Calculated properties

crystal; symmetry; case; functional; volume [A^3/atom]; lab value
cubic Sr(NO3)2 (strontium nitrate); Pa-3, no. 205; -; r2SCAN+rVV10; 12.7; volume 13.29 Å³/atom (173 K, diffraction)
orthorhombic Cs2CaSnO4; Pca21, no. 29; -; r2SCAN; 22.2; -
rhombohedral La2MgGeO6; R-3, no. 148; -; r2SCAN; 11.7; -
tetragonal LaNi2P2; I4/mmm, no. 139; -; r2SCAN; 16.0; volume 15.47 Å³/atom (diffraction)
tetragonal GaSb2O6; P42/mnm, no. 136; -; r2SCAN; 11.7; -
Cs2AgYCl6; Fm-3m; -; vdW-DF-cx; 29.9; -
Ca7Zn4Ga4; Imm2; -; r2SCAN+rVV10; 24.6; -
cubic CaLa3Bi3Te; Pm-3m, no. 221; nonmagnetic calculation; r2SCAN; 36.0; -
tetragonal Ca2MgNi3N3; P42/mmc, no. 131; -; r2SCAN; 13.7; -
RhSb; P63/mmc; -; r2SCAN; 19.2; RhSb (Pnma): volume 18.26 Å³/atom (diffraction)
Rb2GeO3; Cmc21; -; r2SCAN; 20.1; Rb2GeO3 (P21/c): volume 19.72 Å³/atom (diffraction)
tetragonal YPdBe3; I4mm, no. 107; -; PBEsol; 13.9; -
orthorhombic LiBa2CuAs2; Pmma, no. 51; -; r2SCAN; 26.1; -
orthorhombic Hf(CN2)2 (hafnium carbodiimide); Pbcn, no. 60; -; r2SCAN; 16.1; -
cubic antiperovskite Ni3InC; -; -; r2SCAN; 11.3; -
CsLuCdTe2Se; Cmcm; -; r2SCAN+rVV10; 33.7; -